DFT results

Experiment gives Sb2Te3 (R-3m) a volume of 31.24 Å³/atom (diffraction). We ran PBE+D3(BJ) on diantimony tritelluride (Sb2Te3) [Pnma, No. 62] and found that its average volume per atom is 31.6 Å3/atom. When Br1 Ni1 S1 [Pmmn, No. 59] is calculated with optB88-vdW, the D(E) averaged from about 0.2 eV below to about 0.2 eV above EF is 0.598 states/eV per atom. We ran LDA on the Au_Cu defect in Al3 Cu1 Ni1 [P-3m1, No. 164] (site fraction 1/6) (remark: doubtful: it includes the strain energy of another functional's geometry) and found that its energy of substitution is -0.21 eV. We ran GGA-PBEsol on the Zr_Zn^× defect in Ni4 Zn1 Zr1 [F-43m, No. 216] (24-atom supercell) and found that its D(E) averaged from about 0.4 eV below to about 0.4 eV above EF is 0.711 states/eV per atom. When Mg1 Te4 Zn3 [Pmm2, No. 25] is calculated with r²SCAN, the a is 4.374 Å, the lattice constant b is 8.779 Å and the c-axis lattice parameter is 6.215 Å. When the (001) surface of ZrAs2 [Pnma] (4.5 Å film) is calculated with PET-OMat-S (machine-learned potential), the surface energy is 0.93 J m⁻². We ran vdW-DF-C09 on a (010) slab of O4 Ru1 W1 [Cmmm, No. 65] (10.3-Å-thick slab) (remark: doubtful: it includes the strain energy of another functional's geometry) and found that its surface energy is 1.50 J m⁻². When a neutral N vacancy (next to 4 Al) in GaAl2N3 [P3m1] (24-atom cell) is calculated with GGA-PBEsol, the average displacement of first-nearest-neighbor atoms away from the defect site is -0.017 Å and the greatest distance moved by any host atom is 0.058 Å. When an isolated sheet of Se3 Sn2 Te3 Zn2 [Cm, No. 8] (1-layer-thick film) is calculated with PBEsol+D3(BJ) (remark: doubtful), the work function φ is 4.70 eV. In the lab, bulk Lu2Si2O7 (C2/m) shows an optical gap of 7.15 eV (10 K, exciton peak in synchrotron VUV luminescence excitation). We ran revPBE on the (110) surface of Lu2Si2O7 [C2/m] (10.6 Å film) and found that its calculated energy band gap is 4.41 eV. We ran SCAN on a (001) slab of Hg1 Sb4 [P21/c, No. 14] (19.1-Å-thick slab) (remark: doubtful: it includes the strain energy of another functional's geometry) and found that its surface energy is 0.44 J m⁻². When the (100) surface of NbW2 [I4/mmm] (8.0 Å film) is calculated with GGA-PBE, the surface energy is 3.56 J m⁻².